Computed values

FePtGaO6 in P-31c, No. 163 / r²SCAN+U / electrons per atom (filled shells, Fe 3d) 5.6 / band centre from the valence band top (filled shells, Fe 3d) -6.00 eV / electrons per atom (filled shells, Pt 5d) 7.2 / band centre from the valence band top (filled shells, Pt 5d) -4.77 eV / electrons per atom (filled shells, Ga 4s) 0.5 / band centre from the valence band top (filled shells, Ga 4s) -5.89 eV
BaMg6Si2 in P4/mmm, No. 123 / DFT-r2SCAN / colour CIELAB (L*) 84 / colour CIELAB (a*) -1 / colour CIELAB (b*) -2 / colour CIELAB (C*) 2
BaSrCe2O6 in P21/m, No. 11 / DFT-r2SCAN / energy above hull 21 meV/atom / cohesive energy 6.30 eV/atom / density 6.02 g/cm³
Cs6InAs3 in P21/m, No. 11 / r²SCAN+SOC / valence spin splitting 0.00 meV / valence spin splitting coefficient α 0.00 eV Å / conduction spin splitting 0.00 meV / conduction spin splitting coefficient α 0.00 eV Å
BaMg3Zn2 in P6/mmm, No. 191 / DFT-r2SCAN / volume 25.0 Å³ per atom
YMgCu2Si2 in P-3m1, No. 164 / DFT-r2SCAN / reflectance (450 nm) 45 % / reflectance (550 nm) 44 % / reflectance (633 nm) 47 % / reflectance (650 nm) 47 %
Ca2ZnSb2 in Ibam, No. 72 / r²SCAN+rVV10 / elastic constant (C11) 72.0 GPa / elastic constant (C12) 36.4 GPa / elastic constant (C13) 31.7 GPa / elastic constant (C22) 83.0 GPa / elastic constant (C23) 24.8 GPa / elastic constant (C33) 76.6 GPa
Mn2FeAs2 in Ibam / DFT-r2SCAN / mean Bader charge (Mn) 0.94 e / mean Bader charge (Fe) 0.28 e / mean Bader charge (As) -1.08 e
K3DyY2Se6 in C2/m, No. 12 / r²SCAN+rVV10 / distance to the next valence band 0.00 eV
MnPt6In in Fm-3m, No. 225 / DFT-r2SCAN / sizes of spin moments (with spin-orbit coupling, Mn) 4.18 μB
Nd2W2O9 in P21/c, No. 14 / DFT-r2SCAN / formation energy -2.99 eV per atom
SrPt3Ag2 in P6/mmm, No. 191 / DFT-r2SCAN / mean Bader charge (Sr) 1.49 e / mean Bader charge (Pt) -0.52 e / mean Bader charge (Ag) 0.03 e
Sr2PdPuO6 in R-3, No. 148 / DFT-HSE06 / calculated band gap 2.04 eV
Ti4Co2Ga5 in P2/m, No. 10 / DFT-r2SCAN / mean Bader charge (Ti) 1.28 e / mean Bader charge (Co) -1.18 e / mean Bader charge (Ga) -0.55 e
ZrSnSe3 in Pnma, No. 62 / DFT-HSE06 / calculated least direct gap 1.19 eV / calculated band gap with spin-orbit coupling 1.16 eV / calculated least direct gap with spin-orbit coupling 1.16 eV; vs experiment: band gap 1.0 eV (orthorhombic needle-like phase, single crystal, 300 K, spectroscopic ellipsometry), band gap 1.07 eV (orthorhombic needle-like phase, powder, diffuse reflectance)
Hg2TcF5 in C2/m, No. 12 / r²SCAN+rVV10 / states at Fermi level with spin-orbit coupling 0.11 per eV per atom
Cs3Nb2I9 in P63/mmc / r²SCAN+rVV10 / volume 40.7 Å³ per atom
Pt3CuAg2 in P-3m1, No. 164 / DFT-r2SCAN / states at the Fermi level per eV per atom of its element (Pt 5d) 0.52 / states at the Fermi level per eV per atom of its element (Cu 3d) 0.14 / states at the Fermi level per eV per atom of its element (Ag 4d) 0.036
Cs3Er2YS6 in C2/m, No. 12 / DFT-HSE06 (remark: 4f levels left out) / calculated band gap 3.02 eV
Li7NpO6 in R3, No. 146 / r²SCAN+U / calculated least direct gap 1.93 eV / calculated band gap with spin-orbit coupling 1.59 eV
Zr5Ge2Bi2 in Cmce / DFT-r2SCAN / electrons per atom (filled shells, Bi 6s) 1.6 / band centre from the Fermi level (filled shells, Bi 6s) -11.63 eV / electrons per atom (filled shells, Bi 6p) 3.6 / band centre from the Fermi level (filled shells, Bi 6p) -3.26 eV
Mn2FeIr9 in P4/mmm, No. 123 / DFT-r2SCAN / electrons per atom (filled shells, Mn 3d) 5.6 / band centre from the Fermi level (filled shells, Mn 3d) -2.91 eV / electrons per atom (filled shells, Fe 3d) 6.5 / band centre from the Fermi level (filled shells, Fe 3d) -3.54 eV / electrons per atom (filled shells, Ir 5d) 7.9 / band centre from the Fermi level (filled shells, Ir 5d) -3.53 eV
SrLaO2(O2) in Cm, No. 8 / DFT-r2SCAN / electron effective mass 3.70 electron masses
IrZnIn2 in P63/mmc / DFT-r2SCAN / mean interband ε2 from 800 to 2500 nm 14
PdAsSe4 in P2/m, No. 10 / r²SCAN+rVV10 / wavelength (dip in reflectance) 470 nm / reflectance (dip in reflectance) 44 %
MgZrZn2 in P4/mmm, No. 123 / DFT-r2SCAN / reflectance (450 nm) 52 % / reflectance (550 nm) 47 % / reflectance (633 nm) 49 % / reflectance (650 nm) 48 %
BaY2PdSe4 in Cmcm / r²SCAN+rVV10 / gap slope with pressure -23.2 meV/GPa / calculated gap slope with log volume 1.55 eV / calculated least direct gap slope with log volume 0.95 eV / hydrostatic bulk modulus 66.7 GPa
Tm3InS6 in Pnnm / DFT-r2SCAN / volume 20.6 Å³ per atom
Y2Rh2Si3 in Cmcm, No. 63 / DFT-r2SCAN / width of hyperbolic range 0.00 eV / mean interband ε2 from 800 to 2500 nm 32
RbAlSiO4 in P63 / DFT-r2SCAN / electron effective mass 0.48 electron masses
Sc8Ru2Pd in Imm2, No. 44 / DFT-r2SCAN / electrons per atom (filled shells, Sc 3d) 1.8 / band centre from the Fermi level (filled shells, Sc 3d) -1.43 eV / electrons per atom (filled shells, Ru 4d) 7.6 / band centre from the Fermi level (filled shells, Ru 4d) -2.13 eV / electrons per atom (filled shells, Pd 4d) 9.2 / band centre from the Fermi level (filled shells, Pd 4d) -3.62 eV
SrAgP in P63/mmc, No. 194 / DFT-r2SCAN / mean Bader basin volume (Sr) 18.7 Å³ / mean Bader basin volume (Ag) 22.9 Å³ / mean Bader basin volume (P) 28.4 Å³